FeSi2 (Cmce); optB86b-vdW; lattice constant a: 9.857 Å; lattice constant b: 7.747 Å; lattice constant c: 7.796 Å [measured: a = 9.877, b = 7.8, c = 7.832 Å (300 K, neutron powder diffraction, on the paper's own axes)]
iseite (Mn2Mo3O8), on the r2SCAN+U structure; r²SCANh; computed least direct gap: 2.28 eV
forsterite (Mg2O4Si); optB88-vdW; isotropic shear modulus: 78.9 GPa; isotropic Young's modulus: 195 GPa; isotropic Poisson's ratio: 0.239; elastic constant C11: 195 GPa; elastic constant C12: 70.0 GPa; elastic constant C13: 65.0 GPa [measured: shear modulus = 81.1 GPa (forsterite (olivine), single crystal, 298 K, isotropic average), Young's modulus = 201 GPa (orthorhombic, polycrystal, 293 K, isotropic average from single-crystal data), Poisson's ratio = 0.239 (orthorhombic, 293 K, polycrystal average from single-crystal data)]
inverse spinel CoFe2O4 (#74); r²SCAN0; formation energy: -2.02 eV per atom [measured: CoFe2O4 (Fd-3m): formation enthalpy = -1087.8 kJ/mol, or -1.6106 eV/atom]
hcp Gd (P63/mmc); r²SCAN, at 300 K with vibrations; volume: 34.2 Å³ per atom [measured: volume = 33.10 Å³/atom (diffraction)]
cubic CaF2 (#225); PBE0; isotropic shear modulus: 42.1 GPa; isotropic Young's modulus: 108 GPa; isotropic Poisson's ratio: 0.285; elastic constant C11: 165 GPa; elastic constant C12: 43.2 GPa; elastic constant C13: 43.2 GPa [measured: shear modulus = 42 GPa (cubic, 293 K, polycrystal average from single-crystal data), Young's modulus = 110 GPa, Poisson's ratio = 0.29 (cubic, polycrystal, 293 K), C11 = 165 GPa (fluorite, single crystal, 298 K), C12 = 47 GPa (single crystal, 298 K)]
ilmenite MgO3Ti; rVV10; elastic constant C33: 258 GPa; elastic constant C44: 75.8 GPa; elastic constant C66: 91.5 GPa
cubic La2O3 (#206); r²SCAN+rVV10; lattice constant a: 11.345 Å [measured: a = 11.42 Å]
B33 HfPt; optB88-vdW; volume: 18.9 Å³ per atom [measured: HfPt (Pm-3m): volume = 16.85 Å³/atom (diffraction)]
cubic Laves phase Al2Gd; r²SCANh; formation energy: -0.57 eV per atom
rock salt ClLi (#225); LAK; lattice constant a: 5.139 Å [measured: a = 5.14 Å (cubic, 298 K, asymmetric X-ray film method)]
K2NiF4-type O4RuSr2; vdW-DF-cx; net magnetic moment: 0.05 μB per atom